Compound  Symmetry  Case  Theory  Result  experiment
orthorhombic ordered Cs₀.₅K₀.₂₅Rb₀.₂₅Mg₀.₅Cd₀.₅Sb  Fmm2, #42  [100] axis strained by +2.4%, remaining dimensions unchanged  TASK  calculated E_g 1.18 eV  -
monoclinic BiCsH  C2/m, #12  -  r²SCAN  mean first-shell distance ⟨R⟩ for the Bi site 1.831 angstrom  -
Pt2NbS6  C2/m  -  HSE  calculated E_g 0.00 eV  -
B1 sodium hydride  -  -  WC  bulk modulus B_0 24 GPa  bulk modulus = 19.4 GPa (powder, high-pressure X-ray diffraction)